Computed values

Compound, Symmetry, System, Functional, Remark, Result, experiment
(111) cubic Al₃Ti surface, -, t_film = 9.1 Å, HSE06 hybrid DFT, doubtful: it includes the strain energy of another functional's geometry, surface energy 1.0 J/m2, -
r-BN, R3m, -, HSE06 hybrid DFT, -, calculated widest gap near the Fermi level 5.410 eV; calculated gap between filled and empty levels 5.410 eV, "optical gap = 5.95 eV (3-layer polytype, 8 K, micro-photoluminescence)"
HgZnSSe, Pm, "(010) surface, 10.1 Å film", vdW-DF2, -, ionization potential 5.9 eV, -
MoTe₈TiW₂, #25, "substitutional In on the Ti site, sublattice concentration 1/4", r2SCAN meta-GGA, -, density of states within about 0.4 eV of the Fermi level 0.376 states/eV per atom, -
Ag₂CaS₂, #164, "substitutional Zn on the Ag site, sublattice concentration 1/18", r2SCAN meta-GGA, -, substitution energy 0.4 eV, -
Cr2SbTe6, P-31m, "(11-20) surface, 10.5 Å film", HSE06 hybrid DFT, not the ground state, density of states within about 0.2 eV of the Fermi level 0.406 states/eV per atom; spin polarisation near the Fermi level 15.87 %; largest spin moment on one atom 3.182 μB, -
VSnS4, Imma, "(110) surface, 9.8 Å film", r²SCAN+rVV10, -, work function 5.9 eV, -
NbMo3S8, -, "neutral Mo vacancy (site 3 of 3) in a sheet, 36-atom cell", optB88-vdW, -, density of states within about 0.4 eV of the Fermi level 0.397 states/eV per atom, -
TaW2Mo, -, "(010) film, about 11 Å thick (on the ordered crystal's own axes), with Nb for the outermost Mo", DFT-LDA, -, work function 4.9 eV, -
RbKNaSb, P-3m1, "(10-10) surface, 14.6 Å film", DFT (PBEsol), -, ionization potential 1.7 eV, -
(100) CaGaGeRh₂ surface, #107, t_film = 8.3 Å, HSE06 hybrid DFT, -, work function 4.1 eV, -
CuRh₄Zn₃, #139, "neutral Rh antisite on the Cu site, calculated in a cell of 32 atoms", r2SCAN meta-GGA, -, density of states within about 0.4 eV of the Fermi level 0.935 states/eV per atom, -
Sc8BiSbSe6, Cmmm, -, HSE06 hybrid DFT, -, density of states within about 0.4 eV of the Fermi level 0.433 states/eV per atom, -
AsBiSr, #15, "substitutional Eu on the Sr site, sublattice concentration 1/10", r2SCAN meta-GGA, -, substitution energy -0.2 eV, -
(101̄0) Ni₂Ti surface, #194, t_film = 4.1 Å, HSE03, -, density of states within about 0.2 eV of the Fermi level 0.983 states/eV per atom, -
CuPd₂V, #65, -, DFT (PBEsol), -, density of states within about 0.4 eV of the Fermi level 0.854 states/eV per atom, -